Calculated properties

SrCeSc2O6 (space group Pmc2_1) by r2SCAN meta-GGA → calculated bandgap 1.9 eV
Bi2FeAlO6 (space group C2/m) by r2SCAN+U → maximum on-site magnetic moment 3.86 μB, spontaneous magnetization 0.00 T, lowest energy among non-FM spin configurations, referenced to FM -131 meV per magnetic atom
TlLuSn2S4 (space group R3m), spin-unpolarized by r2SCAN+rVV10 → ΔE_f -1.0 eV/atom
phoenicochroite (basic lead chromate) by DFT (PBE) → V/N 17 A^3/atom [experiment: volume 15.86 Å³/atom (diffraction)]
Tb3Hf2B10 (space group P6/mmm) by DFT (PBE) → bulk modulus B 194 GPa
Cd4CoI10 (space group I-4) by PET-OMat, quasi-harmonic to first order, on a structure that the potential relaxed and DFT didn't → direction-averaged linear CTE at 300 K (MLIP) 27.2 ppm/°C, Grüneisen parameter γ at 300 K (MLIP) 0.24, MLIP-predicted isochoric thermal pressure coefficient at 300 K 0.14 MPa/K, a-axis CTE at 300 K (MLIP) 23.7 ppm/°C, linear thermal expansion coefficient along the b axis at 300 K from a machine-learned potential 23.7 ppm/°C, axial thermal expansivity (1/c)(dc/dT) at 300 K from an ML potential 34.2 ppm/°C
CdNi2O4 (space group Imma) by r2SCAN+U → D_calc 6.34 g/cm³, formation energy ΔE_cp relative to the most competing phases 34 meV per atom, density of states at the Fermi level 0.40 per eV per atom
Ir2AsPS2 (space group P2_1) by HSE06 hybrid DFT → calculated direct gap E_g^dir 3.00 eV
sulfuric acid (space group C2/c) by r2SCAN+D4 → D_calc 2.20 g/cm³, formation energy ΔE_cp relative to the most competing phases -32 meV per atom
HSi2O3Cl (space group R3) by optB86b-vdW → net magnetization 0.0 μB per atom
cadmium hydroxide (space group Pmn2_1) by r2SCAN+D4, Reuss's bound at 300 K → bulk modulus in the Reuss approximation at T = 300 K from the r2SCAN meta-GGA 58.8 GPa [experiment: Cd(OH)2 (P-3m1): bulk modulus 37.6 GPa (powder, 300 K, X-ray diffraction in a diamond anvil cell)]
MgRuSi (space group P-62m) by r2SCAN meta-GGA → elastic shear modulus 73 GPa, modulus of elasticity 188 GPa
Ca2MnPoO6 (space group P21/m) by r2SCAN+U → V/N 13 A^3/atom
MgZrN2 (space group I41/amd) by HSE06 hybrid DFT → calculated bandgap 1.6 eV
SrBeGeO4 (space group Cc) by r2SCAN meta-GGA → net magnetization 0.0 μB per atom
Tl2IBr (space group Fm-3m) by DD-r2SCANH with spin-orbit coupling → DD-r²SCANH direct–fundamental gap difference E_g,dir − E_g 0.79 eV